Calculated properties

1. FeB in Pnma, #62: GGA-PBEsol lattice constant a 5.319 Å, lattice constant b 2.939 Å, lattice constant c 3.958 Å, density 7.155 g/cm³, mean distance to the nearest neighbour 1.955 Å, mean distance from Fe to its 7 nearest neighbours 2.120 Å; vs measured: a = 5.51, b = 2.95, c = 4.06 Å (powder, room-temperature XRD, on the paper's own axes), density = 6.75 g/cm³
2. KNi2Te2 in Fmmm, #69: r²SCAN lattice constant a 5.764 Å, lattice constant b 5.765 Å, lattice constant c 14.40 Å, density 5.714 g/cm³, mean distance to the nearest neighbour 2.728 Å, mean distance from Te to its 4 nearest neighbours 2.514 Å
3. Au2In2SnSb in P-4m2, #115, point defect Pb_Sb, substituted fraction x = 1/4: r²SCAN lattice constant a 4.726 Å, lattice constant c 6.704 Å, mean distance from the doped site to its 4 nearest neighbours 2.975 Å, change in volume per atom 0.419 %
4. K2SiAs2 in Ibam, #72, point defect Al_Si, substituted fraction x = 1/10: r²SCAN lattice constant a 7.031 Å, lattice constant b 13.33 Å, lattice constant c 6.350 Å, mean distance from the doped site to its 4 nearest neighbours 2.481 Å, change in volume per atom 0.424 %
5. Sn2Ge2Si3 in P1, #1: r²SCAN lattice constant a 4.115 Å, lattice constant b 7.122 Å, lattice constant c 12.38 Å
6. Nb3WC4 in R-3m, #166, point defect Ta_W, substituted fraction x = 1/4: r²SCAN lattice constant a 3.151 Å, lattice constant c 30.87 Å, mean distance from the doped site to its 6 nearest neighbours 2.207 Å, change in volume per atom 0.474 %
7. La2Pd2Ge, (100) film, ca. 11 Å thick, in the ordered crystal's own setting: GGA-PBEsol lattice constant a 3.994 Å, lattice constant b 7.516 Å, mean distance to the nearest neighbour 2.778 Å, height between the outermost atoms 9.788 Å
8. Zr3Pt5 in P4/mmm, #123, point defect Sc_Zr (14-fold site), substituted fraction x = 1/12: r²SCAN lattice constant a 3.493 Å, lattice constant c 11.64 Å, mean distance from the doped site to its 14 nearest neighbours 3.069 Å, change in volume per atom -0.259 %
9. Tl2PdCuF6 in I4/mmm, #139: GGA-PBEsol lattice constant a 5.890 Å, lattice constant c 8.330 Å
10. AuAgIn4 in P4/mmm: r²SCAN lattice constant a 4.666 Å, lattice constant c 6.569 Å
11. In7P2As4Sb in Cm, Pb substituting for In (site 7 of 7), 1 in 21: r²SCAN lattice constant a 7.520 Å, lattice constant b 4.343 Å, lattice constant c 24.93 Å, mean distance from the doped site to its 4 nearest neighbours 2.775 Å, change in volume per atom 1.052 %
12. MnPd14Cu in P4/mmm, #123: r²SCAN lattice constant a 5.493 Å, lattice constant c 7.806 Å